First-principles data

O6 Se1 Te1 (Pmma, No. 51)
functional: GGA-PBE
remark: doubtful
electronic density of states near the Fermi level (within about 0.4 eV): 0.491 states/eV per atom

C6 Nb1 Si5 (P3m1, No. 156), (0001)-plane biaxial strain: +1.6%
functional: GGA-PBE
electronic density of states near the Fermi level (within about 0.4 eV): 0.190 states/eV per atom

Mo2 Re1 S8 W1 (Pmm2, No. 25)
functional: PBEsol+SOC
electronic density of states near the Fermi level (within about 0.4 eV): 0.238 states/eV per atom

Ag6 Au1 Cu1 In4 (Cm, No. 8)
functional: r²SCAN
electronic density of states near the Fermi level (within about 0.4 eV): 0.277 states/eV per atom

S1 Sn6 (P-31c, No. 163), +1% (0001) biaxial strain, out-of-plane dimension fixed
functional: vdW-DF
electronic density of states near the Fermi level (within about 0.4 eV): 0.513 states/eV per atom

Al1 C4 Si1 Ti6 (P-6m2, No. 187)
functional: r2SCAN+rVV10
electronic density of states near the Fermi level (within about 0.4 eV): 0.296 states/eV per atom

Mo1 Nb3 O8 (C222, No. 21), -0.75% strain applied along the [001] axis
functional: GGA-PBEsol
electronic density of states near the Fermi level (within about 0.4 eV): 0.171 states/eV per atom
ΔE vs. the undeformed cell: 0.534 meV per atom
uniaxial stress (+ tensile, − compressive): -1.753 GPa

La5Sb3 (P63/mcm), on the lattice of La5Pb3
functional: RPBE
electronic density of states near the Fermi level (within about 0.4 eV): 1.149 states/eV per atom

ZrWMo4N6 (P3m1), at 2 GPa
functional: rev-vdW-DF2
electronic density of states near the Fermi level (within about 0.4 eV): 0.412 states/eV per atom

MnB4 (Pnnm), spins ferromagnetic
functional: GGA-PBEsol
electronic density of states near the Fermi level (within about 0.4 eV): 0.224 states/eV per atom
degree of spin polarisation around E<sub>F</sub>: 0.68 %
largest local magnetic moment (spin contribution): 0.542 μ_B

Al6 Ni1 Rh2 Ru3 (Cmmm, No. 65)
functional: GGA-PBEsol
electronic density of states near the Fermi level (within about 0.4 eV): 0.429 states/eV per atom

S1 Se3 Ta1 W1 (Pm, No. 6), uniaxially strained by +3% along [100], zero transverse strain
functional: PBE+D3(BJ)
electronic density of states near the Fermi level (within about 0.4 eV): 0.343 states/eV per atom
ΔE vs. the undeformed cell: 9.030 meV per atom
uniaxial stress (+ tensile, − compressive): 5.049 GPa

Mo3 Re1 S8 (P-6m2, No. 187)
functional: PBE+D3(BJ)
electronic density of states near the Fermi level (within about 0.4 eV): 0.256 states/eV per atom
degree of spin polarisation around E<sub>F</sub>: 8.24 %

Co2 Nb1 Ru1 (Pmm2, No. 25), uniaxially strained by +1% along [100], zero transverse strain
functional: GGA-PBE
electronic density of states near the Fermi level (within about 0.4 eV): 1.160 states/eV per atom
ΔE vs. the undeformed cell: 1.299 meV per atom
uniaxial stress (+ tensile, − compressive): 3.188 GPa

Al3 As2 B3 N4 (Amm2, No. 38)
functional: PBE+D3(BJ)
remark: doubtful
electronic density of states near the Fermi level (within about 0.4 eV): 0.200 states/eV per atom

Hf1 Mn6 Sn6 (P6/mmm, No. 191)
functional: LAK
electronic density of states near the Fermi level (within about 0.4 eV): 0.666 states/eV per atom
degree of spin polarisation around E<sub>F</sub>: -36.00 %
largest local magnetic moment (spin contribution): 3.446 μ_B
observed: ordered moment 2.18 μB (for Mn, at 2 K, by neutron diffraction)